Simulation summary

At the r²SCAN level, CuCr₂O₄(SO₄)₂ [P1̄] shows a volume of 13 Å³ per atom. According to r²SCAN, LiNpBi [P4/nmm] has a formation energy of -0.6 eV per atom. According to r²SCAN, NbOF3 [Cmcm] has a density of 4.14 g/cm³, an energy above competing phases of -36 meV/atom and a cohesive energy of 5.65 eV/atom. At the r2SCAN+rVV10 level, Sr₂CrSbO₆ [C2/m] shows a largest atomic moment of 2.39 μB, a magnetisation of 0.00 T and a lead of parallel spins over the best other order of -1 meV per magnetic atom. When Sr2CrSbO6 (P-1) is measured, the ordered moment is 2.368 μB (for Cr, 2 K, neutron powder diffraction).